Computed values

crystal & symmetry & system & functional & remark & result & experimental value \\
\hline
scheelite-type MoBaO4 & I41/a & - & HSE06+D3 & - & highest Γ phonon frequency (with NAC) 946 cm^-1 & - \\
Mo3Al2O12 & P21/c & - & BLYP & - & atomic volume 16.3 Å^3/atom & - \\
trigonal Mg3Sb2 & - & - & r2SCANh & - & atomic volume 26.1 Å^3/atom & volume 26.18 Å³/atom (diffraction) \\
kesterite-type ZnCu2GeS4 & - & - & B3LYP & - & computed band gap 2.03 eV & band gap 2.25 eV (single crystal, spectroscopic ellipsometry at room temperature) \\
InHf2C MAX phase & P63/mmc & - & r2SCANh & - & unit-cell parameter a 3.314 Å; lattice parameter c 14.770 Å & a = 3.31 Å (powder, X-ray diffraction) \\
strontium hexaferrite (Fe12SrO19) & - & - & revPBE+D3 & D3 may have made this false & net magnetic moment μ 0.62 μB per atom & saturation moment per atom 0.644 μB (magnetoplumbite) \\
hcp Cd & P63/mmc & - & rev-vdW-DF2 & - & unit-cell parameter a 2.994 Å; lattice parameter c 5.627 Å & a = 2.979, c = 5.617 Å (hcp, 298 K) \\
orthorhombic PdSe2 & Pbca & on the r2SCAN structure & LC-ωPBE & - & computed band gap 5.54 eV & band gap 0.4 eV (orthorhombic, polycrystal, thermal gap, p-type) \\